Calculated properties

* BaTe2Cl [No. 63]: optB86b-vdW density 5.52 g/cm³, energy above competing phases 42 meV/atom, states at Fermi level 0.18 per eV per atom
* K3Fe4Cl12 [Pm]: r²SCAN+U+rVV10 volume 24 Å³/atom
* bismuth ferrite [No. 99], element: Fe: PBEsol+U+V (U and V by linear response) largest moment of an atom by PBEsol+U+V 3.65 μB
* LiFeF4 (lithium iron fluoride) [No. 109], transition: Néel: r²SCAN+U fit to orders, Monte Carlo Néel temperature by the fit to orders 100 K
* CsWIF6 [No. 160]: r2SCAN magnetic moment 0.0 μB/atom
* BaSrCuNbO6 [F-43m]: r2SCAN volume 13 Å³/atom
* Mg2ZrBr6 (magnesium zirconium bromide) [No. 11]: HSE06 theoretical least direct gap 0.99 eV
* Fe3V2O8 (iron vanadium oxide) [No. 12]: r2SCAN volume 11 Å³/atom
* Na3Y3I2Br10 [No. 10]: PBE density 2.66 g/cm³, energy above competing phases 22 meV/atom, cohesive energy 3.51 eV/atom
* Sr3Ga2As4 (strontium gallium arsenide) [No. 15]: r²SCAN+rVV10 density 4.85 g/cm³, energy above competing phases -7 meV/atom, cohesive energy 3.74 eV/atom [experiment: density = 4.847 g/cm³ (single crystal, 200 K, calculated from X-ray cell)]
* Cs4SiTe4 [No. 121]: PBE formation energy -0.8 eV/atom
* FeCrF6 (iron chromium fluoride) [No. 148], start: HSE06: G0W0 from HSE06 band gap by G0W0 from HSE06 5.98 eV, least direct gap within one spin by G0W0 from HSE06 5.99 eV, splitting of the conduction edge between the spins by G0W0 from HSE06 2.37 eV, splitting of the valence edge between the spins by G0W0 from HSE06 1.69 eV
* Y2CoCH2 [No. 71]: r2SCAN largest atomic moment 0.92 μB, magnetisation 0.00 T, size of the spin polarisation at Fermi level 0.0 %, lead of parallel spins over the best other order -37 meV per magnetic atom
* SrCaMnP2 (strontium calcium manganese phosphide) [No. 9]: a study of an altermagnet's splitting in HSE06 (with r²SCAN's k-mesh correction) (remark: from a coarse k-mesh) mean altermagnetic splitting in HSE06 0.038 eV
* TiTaNb2 [Fm-3m]: PBE formation energy 0.0 eV/atom
* Cs2CeF6 (cesium cerium fluoride) [No. 164]: PBE volume 22 Å³/atom
* NaCaNi4As4 [P4/mmm]: r²SCAN+rVV10 theoretical band gap 0.0 eV
* KBiP2S6 [No. 4]: r²SCAN+rVV10 theoretical band gap 2.5 eV [experiment: optical gap = 2.3 eV (give or take 0.1, at room temperature, by diffuse reflectance, on a powder)]
* beryllium carbonate [No. 20]: r2SCAN volume 9 Å³/atom
* Ca2LaO2(AsO4) [No. 36]: r2SCAN volume 15 Å³/atom
* RbSbBrF3 [P-1]: r2SCAN magnetic moment 0.0 μB/atom
* LiEuTi2O6 (lithium europium titanium oxide) [No. 146]: the Hubbard-I limit (on PBEsol, with multiplets scaled to measurement) charge-transfer energy from the filled bands to the 4f shell 3.26 eV, valence of the lanthanide in the Hubbard-I limit 3
* ordered Ba0.5Ca0.5MnO3 [No. 190]: r²SCAN+U density 5.33 g/cm³, energy above competing phases 54 meV/atom
* CuNi3Sn2S8 (copper nickel tin sulfide) [No. 44]: PBEsol+DMFT at 600 K with a fixed double counting magnetic ions' share of the states at the poorer edge of the gap by DMFT, taken as 0 if there is no gap or a wide band sets it 0.0 %
* intermetallic Pr5Pt3Au [No. 193], compare: mixture: PBEsol against the same mixture energy in PBEsol above the mixture of its competing phases 143 meV per atom
* TlIn(CN2)2 [No. 122]: r²SCAN+rVV10 volume 17 Å³/atom
* Ag2Hg3S4 (silver mercury sulfide) [No. 2]: r²SCAN+rVV10 formation energy -0.2 eV/atom
* cubic Ti3Sb: PBE shear modulus 23.7 GPa, Young's modulus 67 GPa
* Fe2OCl4 [No. 12]: r2SCAN magnetic moment 0.0 μB/atom
* thorium triselenide [No. 11]: r²SCAN+rVV10 theoretical band gap 1.5 eV
* YHf2TaN4 (yttrium hafnium tantalum nitride) [No. 194]: r2SCAN volume 12 Å³/atom
* NaBeP (sodium beryllium phosphide) [No. 62]: LAK density 2.39 g/cm³